Simulation summary

At the DFT-PBEsol level, a (100)-oriented surface of CuS2Sb (Pnma) (9.0 Å thick film) shows a mean distance to the closest neighbouring atom of 2.333 Å, a film thickness (nucleus to nucleus) of 7.755 Å and a min. internuclear distance of 2.178 Å.

At the PBEsol+D3(BJ) level, ordered CsTlBr0.5Cl2.5 (I4mm) shows a mean atomic volume of 33.3 A^3/atom.

According to AM05, Cs8Mg4SbAs3I4 (P1) (remark: doubtful) has a hole conductivity effective mass (directional harmonic mean) of 1.587 m_0.

At the DFT-PBEsol level, As(P) in orthorhombic PRuZr (on 1 of 8 sublattice sites) shows an average DOS within approximately ±0.4 eV of the Fermi level of 0.553 states/eV per atom.

According to PBE+D3(BJ), ZnGeS3 (R3c) has a mean atomic volume of 18.1 A^3/atom.

At the DFT (LDA) level, ordered W0.5Mo0.5O3 (Pmn21) (remark: doubtful: it includes the strain energy of another functional's geometry) shows a formation energy per atom of -2.34 eV/atom.

At the DFT-PBE level, P(N) (next to 3 Ta and 3 W) in CN2TaW2 (Cm) (P doping level: 16.7%) shows an average DOS within approximately ±0.4 eV of the Fermi level of 0.283 states/eV per atom.

According to DFT-PBEsol, Au2In3Sb (R3m) (under +2% of biaxial strain in the (0001) plane (on the ordered crystal's own axes)) (remark: doubtful) has an average DOS within approximately ±0.4 eV of the Fermi level of 0.335 states/eV per atom.

At the RPBE level, a (110)-oriented surface of BN (F-43m) (7.6 Å thick film) shows a computed direct band gap of 3.128 eV. In experiments on BN (hexagonal (layered), P63/mmc), the smallest direct gap is 6.42 eV (film, 300 K, photocurrent excitation spectroscopy).

According to PBE+D3(BJ), Bi(Mo) in MoS4V (P-6m2) (on 1 of 4 sublattice sites) has an average DOS within approximately ±0.4 eV of the Fermi level of 0.483 states/eV per atom, a degree of spin polarisation around EF of -18.02 %, a M_tot per cell of 2.601 μB and a highest spin moment of any atom of 0.678 μB.

At the DFT-PBEsol level, S(N) in CNTaZr (P4/mmm) (on 1 of 8 sublattice sites) shows a lattice constant a of 3.205 Å, a unit cell dimension c of 4.565 Å, a mean distance between the dopant and its 6 nearest neighbours of 2.439 Å and a change in average atomic volume of 2.930 %.

At the DFT-PBE level, a (11-20)-oriented surface of ordered NiSe0.5S0.5 (P-6m2) (7.1 Å thick film) shows an average DOS within approximately ±0.2 eV of the Fermi level of 1.044 states/eV per atom.